K2PtC2 in P-3m1
functional: r²SCAN
density: 4.155 g/cm3
average distance from each atom to its closest neighbor: 2.105 Å
lattice constant a: 5.137 Å
length of lattice vector c: 5.198 Å
average nearest-neighbor distance at the 9-coordinate K site: 3.258 Å
experimental value: a = 5.123 Å (298 K, neutron powder diffraction)

α-tantalum, under uniaxial strain of +0.8% in the [110] direction
functional: r²SCAN
density: 16.56 g/cm3
average distance from each atom to its closest neighbor: 2.858 Å
smallest first-neighbour distance of tantalum: 2.858 Å
largest Ta–ligand distance in the first coordination shell: 2.877 Å
avg. transverse strain ε_T: -0.269 %
experimental value: unstrained Ta (Im-3m): density = 16.6 g/cm³ (bulk)

Sr2ZrFeO6 in Fm-3m, under uniaxial strain of -1.6% in the [110] direction
functional: PBE
density: 5.606 g/cm3
average distance from each atom to its closest neighbor: 2.079 Å
smallest first-neighbour distance of oxygen: 1.881 Å
largest O–ligand distance in the first coordination shell: 2.080 Å
avg. transverse strain ε_T: 0.455 %

fluorite-type barium chloride
functional: PBE+D3(BJ)
density: 3.549 g/cm3
average distance from each atom to its closest neighbor: 3.163 Å
lattice constant a: 7.304 Å
minimum nearest-neighbour distance for Ba: 3.163 Å
experimental value: a = 7.34 Å (diffraction); BaCl2 (Pnma): density = 3.856 g/cm³ (297 K)

Ga2AlBAs4 in Pmm2
functional: r2SCAN+D3(BJ)
density: 4.119 g/cm3
average distance from each atom to its closest neighbor: 2.185 Å
lattice constant a: 3.856 Å
b lattice parameter: 7.342 Å
length of lattice vector c: 6.791 Å
mean first-shell distance ⟨R⟩ for the As site: 2.199 Å

TaNb2P3 in P2/m
functional: r²SCAN
density: 7.792 g/cm3
average distance from each atom to its closest neighbor: 2.478 Å
lattice constant a: 6.249 Å
b lattice parameter: 3.573 Å
length of lattice vector c: 8.774 Å
lattice parameter β (conventional cell): 90.17 deg

NaVOH3 in P-1
functional: PBE
remark: not the ground state
density: 2.337 g/cm3
average distance from each atom to its closest neighbor: 1.855 Å
lattice constant a: 4.746 Å
b lattice parameter: 5.101 Å
length of lattice vector c: 5.591 Å
average nearest-neighbor distance at the 6-coordinate V site: 1.794 Å

sodium germanide (NaGe) in Fd-3m
functional: PBE
density: 3.593 g/cm3
average distance from each atom to its closest neighbor: 3.062 Å
lattice constant a: 7.071 Å
average nearest-neighbor distance at the 8-coordinate Ge site: 3.062 Å
experimental value: NaGe (monoclinic, P21/c): density = 3.09 g/cm³

Ca2OBr2 in Cmmm
functional: PBE
density: 3.522 g/cm3
average distance from each atom to its closest neighbor: 2.615 Å
lattice constant a: 5.701 Å
b lattice parameter: 12.37 Å
length of lattice vector c: 3.423 Å
average nearest-neighbor distance at the 2-coordinate Ca site: 2.304 Å

Hf2ZrSnSe8 in R3m
functional: PBE
density: 6.656 g/cm3
average distance from each atom to its closest neighbor: 2.748 Å
lattice constant a: 4.812 Å
length of lattice vector c: 44.74 Å
mean first-shell distance ⟨R⟩ for the Se site: 3.103 Å

MnSi2 in I4/mmm
functional: PBE
density: 5.202 g/cm3
average distance from each atom to its closest neighbor: 2.427 Å
lattice constant a: 3.104 Å
length of lattice vector c: 7.362 Å
minimum nearest-neighbour distance for Mn: 2.481 Å
experimental value: MnSi2 (tetragonal): density = 5.24 g/cm³

Nb2Se8I in I422
functional: PBE
density: 5.038 g/cm3
average distance from each atom to its closest neighbor: 2.534 Å
lattice constant a: 9.798 Å
length of lattice vector c: 12.97 Å
average nearest-neighbor distance at the 8-coordinate Nb site: 2.673 Å
experimental value: a = 9.515, c = 12.8 Å ((TaSe4)2I type, single crystal, X-ray diffraction)

CuPt-ordered InAlP2 in R3m
functional: PBEsol
density: 3.709 g/cm3
average distance from each atom to its closest neighbor: 2.407 Å
lattice constant a: 4.009 Å
length of lattice vector c: 19.66 Å
average nearest-neighbor distance at the 4-coordinate In site: 2.511 Å

GeSiO4 in P-6m2
functional: PBEsol
density: 2.358 g/cm3
average distance from each atom to its closest neighbor: 1.647 Å

germanium tetrafluoride (GeF4) in I4/mmm
functional: PBE+D3(BJ)
density: 3.891 g/cm3
average distance from each atom to its closest neighbor: 1.797 Å
lattice constant a: 3.837 Å
length of lattice vector c: 8.617 Å
average nearest-neighbor distance at the 6-coordinate Ge site: 1.851 Å
experimental value: GeF4 (I-43m): density = 3.148 g/cm³ (solid)

InBiGaAlSb4 in Ama2
functional: r²SCAN
density: 5.514 g/cm3
average distance from each atom to its closest neighbor: 2.757 Å
lattice constant a: 9.085 Å
b lattice parameter: 9.081 Å
length of lattice vector c: 13.25 Å

ZrSiC2 in P63mc
functional: PBE
density: 4.415 g/cm3
average distance from each atom to its closest neighbor: 1.962 Å
lattice constant a: 3.376 Å
length of lattice vector c: 10.92 Å
average nearest-neighbor distance at the 4-coordinate Zr site: 2.150 Å

ZrHf2SiO8 in Imm2
functional: PBEsol
density: 7.424 g/cm3
average distance from each atom to its closest neighbor: 1.911 Å
lattice constant a: 6.580 Å
b lattice parameter: 6.638 Å
length of lattice vector c: 6.189 Å
average nearest-neighbor distance at the 6-coordinate Zr site: 2.082 Å

sodium (Na) in P63/mmc
functional: PBEsol
density: 1.050 g/cm3
average distance from each atom to its closest neighbor: 3.683 Å
lattice constant a: 3.683 Å
length of lattice vector c: 6.189 Å
average nearest-neighbor distance at the 12-coordinate Na site: 3.719 Å
experimental value: density = 1.009 g/cm³ (hcp, 5 K, X-ray), a = 3.767, c = 6.154 Å (α, hP2, below 36 K)

PbZnH4 in P4/mmm
functional: PBE
density: 6.855 g/cm3
average distance from each atom to its closest neighbor: 2.135 Å
lattice constant a: 3.542 Å
length of lattice vector c: 5.342 Å
average nearest-neighbor distance at the 8-coordinate Zn site: 2.090 Å

La3LuO6 in P3m1
functional: PBEsol
density: 7.558 g/cm3
average distance from each atom to its closest neighbor: 2.338 Å
lattice constant a: 3.830 Å
length of lattice vector c: 11.89 Å
average nearest-neighbor distance at the 4-coordinate Lu site: 2.225 Å

silver nitrate (AgNO3) in R-3c
functional: PBEsol
density: 4.439 g/cm3
average distance from each atom to its closest neighbor: 1.496 Å
lattice constant a: 5.091 Å
length of lattice vector c: 16.98 Å
average nearest-neighbor distance at the 6-coordinate Ag site: 2.407 Å
experimental value: a = 5.174, c = 17.018 Å (calcite type (NaNO3 structure), hexagonal cell, 483 K); AgNO3 (Pbca): density = 4.35 g/cm³ (298 K)

PbCdSeTe in R3m
functional: rVV10
density: 5.976 g/cm3
average distance from each atom to its closest neighbor: 2.844 Å
lattice constant a: 4.557 Å
length of lattice vector c: 24.39 Å
average nearest-neighbor distance at the 4-coordinate Cd site: 2.845 Å

Zr3Si2 in P4/mbm
functional: r²SCAN
density: 5.853 g/cm3
average distance from each atom to its closest neighbor: 2.649 Å
lattice constant a: 7.105 Å
length of lattice vector c: 3.707 Å
mean first-shell distance ⟨R⟩ for the Zr site: 2.811 Å
experimental value: density = 5.86 g/cm³ (D5_a tetragonal), a = 7.09 Å (powder, Debye-Scherrer X-ray diffraction)